First-principles data

triclinic V9S8 [P1, triclinic], neutral vanadium-site vacancy (site 9 of 9), 34-atom host supercell | TM (remark: doubtful: the average over energy may be far from the value at the Fermi level itself, and can even change the other way) | density of states within about 0.4 eV of the Fermi level 0.650 states/eV per atom
cubic CoRuMnV [F-43m, cubic], substitutional W on the Mn site, substitution level 1/8 | DFT (PBEsol) | density of states within about 0.4 eV of the Fermi level 0.956 states/eV per atom | spin polarisation near the Fermi level 17.39 % | net spin moment of the cell 34.7 μB | largest spin moment on one atom 3.112 μB
Sr3CaFe4O12 [Amm2] | HSE06 hybrid DFT | density of states within about 0.4 eV of the Fermi level 0.072 states/eV per atom | spin polarisation near the Fermi level 99.51 % | largest spin moment on one atom 3.622 μB
MgScNi4 [F-43m], neutral Sc vacancy, 24-atom cell | optB86b-vdW | density of states within about 0.4 eV of the Fermi level 0.934 states/eV per atom
trigonal Pt3S2Se2Te2 [P3m1, trigonal] | rVV10 | density of states within about 0.4 eV of the Fermi level 0.362 states/eV per atom
tetragonal RhRu3Y4 [P4/mmm, tetragonal], substitutional Co on the Ru site (site 2 of 3), substitution level 1/12 | DFT (PBEsol) | density of states within about 0.4 eV of the Fermi level 0.724 states/eV per atom
GdNiO3 [R-3c], Ti substituting for Gd, 1 in 8 | DFT (PBEsol) (remark: doubtful) | density of states within about 0.4 eV of the Fermi level 0.329 states/eV per atom
cubic Cu4PdNb [F-43m, cubic], neutral Nb-site vacancy, 24-atom host supercell | DFT (PBEsol) | density of states within about 0.4 eV of the Fermi level 0.480 states/eV per atom
tetragonal Nb4Ba3KO12 [P4/mmm, tetragonal] | WC | density of states within about 0.4 eV of the Fermi level 0.224 states/eV per atom
hexagonal Ga4Co2Zr3 [P-6, hexagonal], neutral Co-on-Ga antisite defect (9-fold site), 27-atom host supercell | HSEsol | density of states within about 0.4 eV of the Fermi level 0.502 states/eV per atom
LaIrNi2 [R3m], Ag substituting for Ir, 1 in 8 | DFT (PBEsol) | density of states within about 0.4 eV of the Fermi level 0.879 states/eV per atom
TaCo2Al [Fm-3m] | DFT-LDA | density of states within about 0.4 eV of the Fermi level 0.791 states/eV per atom | spin polarisation near the Fermi level -5.78 % | largest spin moment on one atom 0.721 μB; vs observed: ordered moment 0.75 μB (for Co)
B2 InRh, substitutional Ag on the In site, substitution level 1/16 | DFT (PBEsol) | density of states within about 0.4 eV of the Fermi level 0.425 states/eV per atom
triclinic CrW2TaN4 [P1, triclinic], neutral W-site vacancy (site 2 of 2), 32-atom host supercell | r2SCAN meta-GGA | density of states within about 0.4 eV of the Fermi level 0.251 states/eV per atom | spin polarisation near the Fermi level -5.42 % | net spin moment of the cell 0.438 μB | largest spin moment on one atom 2.892 μB
NbSe2 [Cm] | DFT-LDA | density of states within about 0.4 eV of the Fermi level 0.725 states/eV per atom
tetragonal Ni2PtMnN [P4/mmm, tetragonal], substitutional vanadium on the Mn site, substitution level 1/8 | r²SCAN+rVV10 | density of states within about 0.4 eV of the Fermi level 0.743 states/eV per atom | spin polarisation near the Fermi level -22.26 % | net spin moment of the cell 1.357 μB | largest spin moment on one atom 3.269 μB
tetragonal Nb5Te4 [I4/m, tetragonal], substitutional Cd on the Nb site (12-fold site), substitution level 1/15 | r²SCAN+SOC | density of states within about 0.4 eV of the Fermi level 0.650 states/eV per atom
WMo9Ge6 [C2], Pb substituting for Mo (6-fold site), 1 in 18 | HSE06 hybrid DFT | density of states within about 0.4 eV of the Fermi level 0.540 states/eV per atom
tetragonal AlGaMg6 [P4/mmm, tetragonal], neutral Ga-on-Al antisite defect, 64-atom host supercell | r²SCAN+D3(BJ) (remark: doubtful) | density of states within about 0.4 eV of the Fermi level 0.344 states/eV per atom
GeSi4C2 [Cm], Al substituting for Si (site 5 of 8), 1 in 24 | GFN1-xTB (tight binding) | density of states within about 0.4 eV of the Fermi level 0.230 states/eV per atom
tetragonal Ta2Se [P4/nmm, tetragonal], substitutional Zr on the Ta site (14-fold site), substitution level 1/16 | rMS-RPBEl | density of states within about 0.4 eV of the Fermi level 0.562 states/eV per atom
tetragonal HfSc3Mg2 [P4/mmm, tetragonal] | SOGGA | density of states within about 0.4 eV of the Fermi level 1.107 states/eV per atom
monoclinic Fe3Tl2S4 [C2/m, monoclinic], neutral Tl-site vacancy, 36-atom host supercell | r²SCAN+rVV10 | density of states within about 0.4 eV of the Fermi level 0.432 states/eV per atom | spin polarisation near the Fermi level -17.80 % | net spin moment of the cell 46.33 μB | largest spin moment on one atom 3.407 μB
rhombohedral SRO [R-3m, rhombohedral] | MS1 | density of states within about 0.4 eV of the Fermi level 0.587 states/eV per atom
monoclinic Hf4CN3 [C2/m, monoclinic], neutral N-site vacancy (site 4 of 4), 48-atom host supercell | HISS | density of states within about 0.4 eV of the Fermi level 0.208 states/eV per atom
rhombohedral Ni4Ti3 [R-3, rhombohedral], substitutional Pb on the Ti site, substitution level 1/12 | DFT-LDA (remark: doubtful: the cells may differ in a second way, such as a distortion that only some of them made, so their differences needn't come from the stated change) | density of states within about 0.4 eV of the Fermi level 0.781 states/eV per atom
cubic Nb15Ti [Pm-3m, cubic] | OFR2 | density of states within about 0.4 eV of the Fermi level 1.489 states/eV per atom
CuBi4Te7 [P-3m1], Sn substituting for Bi (site 2 of 2), 1 in 12 | DFT-LDA | density of states within about 0.4 eV of the Fermi level 0.469 states/eV per atom
tetragonal In4Cu15 [P4/mmm, tetragonal] | rVV10 | density of states within about 0.4 eV of the Fermi level 0.312 states/eV per atom
WNi2 [P6/mmm] | r2SCAN meta-GGA | density of states within about 0.4 eV of the Fermi level 0.983 states/eV per atom
hexagonal PtZrSi [P63mc, hexagonal] | r²SCAN+rVV10 | density of states within about 0.4 eV of the Fermi level 0.241 states/eV per atom
La3Pt2Zn4 [C2/m], neutral Zn vacancy (next to 1 Pt and 2 Zn), 27-atom cell | N12 | density of states within about 0.4 eV of the Fermi level 0.837 states/eV per atom